Q: What does SevenNet-0 (machine-learned potential) give for ordered Mg$_{0.75}$Hg$_{0.25}$Te (R3m)?
A: The volume is 35.1 Å³/atom.

Q: What does DFT-PBEsol give for LaScIn$_{6}$ (P4/mmm) (biaxially strained by +1.2% in the (001) plane)?
A: The cell length a is 4.655 angstrom, the lattice parameter c is 9.033 angstrom, the D$_{calc}$ is 7.405 g cm⁻³, the average nearest-neighbor distance ⟨d$_{NN}$⟩ is 3.191 angstrom, the shortest In nearest-neighbour distance is 3.157 angstrom and the longest center-to-vertex distance in the In coordination polyhedron is 3.331 angstrom.

Q: What does DFT-PBE give for BeBi3PS4 (P-43m)?
A: The volume is 24.9 Å³/atom.

Q: What does PET-OMat-S (machine-learned potential) give for SrCaMn$_{2}$Bi$_{4}$ (P4mm) (uniaxial strain ε = +2.4% along [100]) (remark: not the ground state)?
A: The E$_{strain}$ is 2.752 meV/atom and the uniaxial stress σ (positive in tension) is 1.259 GPa.

Q: What does DFT (r2SCAN) give for Ti$_{3}$Ta$_{2}$Nb$_{3}$C$_{4}$ (P3m1)?
A: The electronic DOS in a window of about ±0.4 eV centered on the Fermi energy is 0.643 states/eV per atom.

Q: What does PBE+D3(BJ) give for WMoN$_{2}$Br$_{2}$ (P$\bar{6}$m2) (under 10 GPa)?
A: The cell length a is 2.973 angstrom, the lattice parameter c is 10.51 angstrom, the D$_{calc}$ is 9.650 g cm⁻³, the average nearest-neighbor distance ⟨d$_{NN}$⟩ is 2.328 angstrom, the shortest N nearest-neighbour distance is 2.064 angstrom and the longest center-to-vertex distance in the N coordination polyhedron is 2.290 angstrom.

Q: What does DFT (LDA) give for ZrSi (Fm$\bar{3}$m)?
A: The E$_{form}$ is -0.76 eV atom⁻¹.
Experimentally, ZrSi (phase not stated) has a formation enthalpy of -35.3 kcal/mol (298 K).

Task: estimate the rVV10 result for TlInAsBr (Fmmm) (biaxially strained by +1% in the (100) plane).
Answer: total density of states (TDOS) at E$_{F}$ 0.206 states/eV per atom

Task: estimate the DFT-PBEsol result for AsGa$_{2}$AlN$_{4}$ (P$\bar{4}$m2).
Answer: volume 12.1 Å³/atom

Q: What does DFT-PBE give for CrMoC$_{2}$ (R$\bar{3}$m)?
A: The volume is 9.6 Å³/atom.

Task: estimate the AM05 result for BaSrO2 (P4/mmm) (at 3 GPa).
Answer: volume 18.5 Å³/atom

Q: What does DFT-PBE give for BaCaLuAsO$_{6}$ (P4$_{2}$/mmc) (biaxially strained by +1% in the (001) plane) (remark: doubtful)?
A: The hole effective mass m$_{h}$* harmonically averaged over directions is 1.313 m_e and the E$_{strain}$ is 2.298 meV/atom.

Q: What does MACE-MPA-0+D3(BJ) (machine-learned potential) give for BiSb3SeTe5 (R3m) (+0.75% shear strain between [100] and [010])?
A: The E$_{strain}$ is 0.122 meV/atom and the shear stress is 0.166 GPa.

Q: What does optB88-vdW give for an atomically thin sheet of ZrTiSn$_{2}$S$_{8}$ (biaxial in-plane strain ε = +1%)?
A: The ionisation energy is 6.93 eV.

Task: estimate the hybrid DFT (HSE06) result for beta-Cu$_{2}$HgI$_{4}$ (uniaxial strain ε = -1.2% along [110]).
Answer: calculated E$_{gap}$ 1.65 eV
When Cu2HgI4 (I-42m) is measured, the band gap is 1.96 eV (film, optical measurement).

Task: estimate the DFT (r2SCAN) result for TiGe$_{2}$O$_{6}$ (C222).
Answer: volume 17.9 Å³/atom